First-principles data

Experiment gives TbB2 (P6/mmm) an ordered moment of 8.3 μB (for Tb, 5 K, neutron powder diffraction). Within BLYP+U+SOC, TbB2 [P6/mmm] is found to have a density of electronic states g(E) within roughly 0.2 eV on either side of the Fermi level of 0.443 states/eV per atom, a largest single-site spin moment (m_max) of 5.933 μB and a highest atom-resolved orbital moment m_L in absolute value of 0.931 μB.

The (001) surface of TiVGe [Pnma] (16.0 Å film) was studied in LDA, where its density of electronic states g(E) within roughly 0.2 eV on either side of the Fermi level equals 0.878 states/eV per atom.